[r2SCAN+rVV10] Rb2Tl2PbBr6 (C2/m): volume = 38.8 Å³/atom
[r2SCAN] Ni2Lu Laves phase: volume = 14.3 Å³/atom; vs measured: volume 14.81 Å³/atom (diffraction)
[r2SCAN] Sr2CN2BrCl (Cm): volume = 22.2 Å³/atom
[r2SCAN] SnCo2Fe4Si (P-4m2): volume = 12.1 Å³/atom
[r2SCAN] ZnAu4Mg2Sc (R-3m): volume = 17.5 Å³/atom
[r2SCAN] ZnRuCr (I4mm): volume = 13.4 Å³/atom
[r2SCAN] AgRuBa6 (P-31c): volume = 50.6 Å³/atom
[r2SCAN+rVV10] C18H10F2N2O4 (P21/c): volume = 9.6 Å³/atom; vs measured: volume 10.41 Å³/atom (293 K, diffraction)
[r2SCAN+rVV10] Cs2TlAg2Br7 (I4/mmm): volume = 33.0 Å³/atom
[r2SCAN] Pd3Fe2 (Cmcm): volume = 14.2 Å³/atom
[r2SCAN] AlGa3La2 (Fmmm): volume = 24.3 Å³/atom
[r2SCAN+rVV10] NbCs3OS3 (R3m): volume = 32.6 Å³/atom
[r2SCAN] Y6Ru5Ag (Immm): volume = 20.1 Å³/atom
[r2SCAN+rVV10] Sc2S3-type Yb2Se3: volume = 27.5 Å³/atom; vs measured: volume 27.07 Å³/atom (298 K, diffraction)
[r2SCAN] AcAg2Zn3 (P6/mmm): volume = 20.2 Å³/atom
[r2SCAN] Y6C2PS3 (C2/m): volume = 20.1 Å³/atom